* HfPtS₂Se₂ (Pm), strained +4.5% in shear between [010] and [100]: GW (G0W0@PBE) calculated band gap 1.0 eV
* MgPb (Pmma), +2% uniaxial strain along [010]: r²SCAN calculated band gap 0.0 eV
* InAlBi₂ (R3̄m), uniaxial strain ε = +3% along [0001]: AM05 calculated band gap 0.0 eV
* Ge₂SbGaTe₅ (P3m1), biaxial ε_∥ = +1%, (0001) plane: LDA calculated band gap 0.0 eV
* BiSb₃Se₃Te₃ (Cm): LDA calculated band gap 0.0 eV
* LiNbO3-type LiTaO₃, initial space group Cc: revPBE calculated band gap 3.6 eV [measured: band gap 4.6 eV]
* AlBSb₂ (R3m), +2.25% (0001) biaxial strain, out-of-plane dimension fixed: r²SCAN calculated band gap 0.0 eV
* Ni₉Al₂Ge (P4/mmm): GGA-PBE calculated band gap 0.0 eV
* TiGe (P6₃/mmc), constrained to the SnGe lattice: r²SCAN calculated band gap 0.0 eV
* CdI2-type IrTe₂, biaxial ε_∥ = +1.5%, (112̄0) plane: PBE+D3(BJ) calculated band gap 0.0 eV [measured: unstrained IrTe2 (C2/m): band gap 0 eV (a metal, no gap)]
* Ge₂SbAuTe₅ (P3m1), biaxial ε_∥ = +1%, (0001) plane: rev-vdW-DF2 calculated band gap 0.0 eV
* Li₂O (Pn3̄m): r²SCAN calculated band gap 3.3 eV [measured: Li2O (Fm-3m): band gap 8.0 eV (single crystal)]
* WMoSe₄ (P6̄m2), biaxial ε_∥ = +1.2%, (0001) plane: LDA (VWN) calculated band gap 0.7 eV [measured: Mo0.5W0.5Se2 (monolayer, P63/mmc): optical gap 1.57 eV (monolayer, 300 K, photoluminescence)]
* In₄PSb₃ (P4̄m2), constrained to the In₄AsSb₃ lattice: LDA calculated band gap 0.0 eV
* In₃Ga₂AlP₆ (Cm): PBEsol+D3(BJ) calculated band gap 0.9 eV
* SnHf₂SiO₈ (Cmm2), constrained to the SnGe₂SiO₈ lattice: r²SCAN+rVV10 calculated band gap 4.3 eV
* Ba₂TaSnO₆ (P4/mmm): r²SCAN+SOC calculated band gap 0.0 eV
* Cd2GaNbO6 (P4/mmm), on the lattice of Pb2GaNbO6: GGA-PBE calculated band gap 0.0 eV
* In₄TeSeS₂ (P3m1): PBE+D3(BJ) calculated band gap 0.2 eV
* LiAgP₂S₆ (C2), biaxial ε_∥ = -1.5%, (010) plane: HSE06@PBE calculated band gap 2.3 eV
* LaYGa₂O₆ (P4/mmm), at 12 GPa: HSE06@PBE calculated band gap 4.8 eV
* Pb3Ti2SnO9 (Pm), -1% biaxial strain in the (001) plane: PBE+U calculated band gap 2.5 eV
* GeSiO₄ (P4̄2₁m): rSCAN calculated band gap 3.7 eV
* Sc₂Ge₂S₅ (P3̄m1): rev-vdW-DF2 calculated band gap 0.9 eV
* GeSnS2Se2, sheet, +2.4% uniaxial strain along a shortest lattice vector: LDA calculated band gap 0.4 eV
* TaMnCoAl (F4̄3m), uniaxial strain ε = -0.75% along [110]: GGA-PBE (remark: doubtful: the gap is so narrow that the bands may be crossed or inverted) calculated band gap 0.1 eV
* LaYN₂ (P4/mmm): HSEsol calculated band gap 0.3 eV
* CuAu-ordered GaAlN₂ (P4̄m2), uniaxial strain ε = +3% along [001]: revTPSS calculated band gap 2.6 eV
* BaPbZr₂O₆ (P4/mmm): PBE0@PBE calculated band gap 5.3 eV
* In₄Ga₂P₃As₃ (Cm), uniaxial ε_[001] = -2.25%, ε_⊥ = 0: HSE06@PBE calculated band gap 1.1 eV
* YAl₃O₆ (C2/m), biaxial ε_∥ = -2.4%, (001) plane: GLLB-SC calculated band gap 8.5 eV
* InGaTe₂, sheet: PBE+SOC calculated band gap 1.1 eV